Computed values

## hexagonal WO3 (P6/mmm), -1% biaxial strain in the (10-10) plane
DFT-PBEsol results
computed band gap: 0.6 eV
experimental value: WO3 (P6/mmm): band gap 2.81 eV (nanostructure, UV-vis diffuse reflectance)